compound & space group & case & functional & remark & result & experiment \\
\hline
lanthanum zirconate & Fd$\bar{3}$m & biaxial ε$_∥$ = +2%, (001) plane & SCAN & - & CBM effective mass 0.99 m₀ & - \\
CaFeSb2O6 & R3 & - & r²SCAN & - & spectral reflectance at 589 nm 13.89 %; 589 nm refractive index 2.164; extinction coefficient at 589 nm 0.203; 193 nm refractive index 2.134; extinction coefficient at 193 nm 0.959 & - \\
Ca2NiCu3Ga4 & P-4m2 & - & GGA-PBEsol & doubtful & electronic DOS in a window of about ±0.2 eV centered on the Fermi energy 0.450 states/eV per atom & - \\
FeNi$_4$Rh & Amm2 & biaxial ε$_∥$ = +1%, (001) plane & BEEF-vdW & - & electronic DOS in a window of about ±0.2 eV centered on the Fermi energy 0.943 states/eV per atom; DOS spin polarization near E$_F$ -62.42 %; maximum local spin moment 2.850 Bohr magnetons & - \\
SrSnO3 & Imma & +2.4% uniaxial strain along [010] & GGA-PBEsol & - & cell volume per atom 13.5 Å^3/atom & unstrained SrSnO3 (Pnma): volume 13.07 Å³/atom (diffraction) \\
W5MoN6 & P3m1 & - & GGA-PBEsol & - & heat of formation -0.23 eV per atom & - \\
CrN$_4$TiW$_2$ & P3m1 & P3m1 site ordering, fraction of unlike pairs = 9% & revTPSS & - & computed band-gap energy 0.00 eV & - \\
Cd2Hg2SSe3 & R3m & - & GGA-PBEsol & - & heat of formation -0.38 eV per atom & - \\